Simulation summary

* BiTeI (P4_2/mmc, no. 131): r2SCAN+rVV10 calculated energy gap 0.7 eV [lab value: BiTeI (trigonal polar layered, P3m1): band gap = 0.36 eV (optical spectroscopy)]
* Ruddlesden-Popper Rb2CdCl4: r2SCAN meta-GGA calculated energy gap 3.9 eV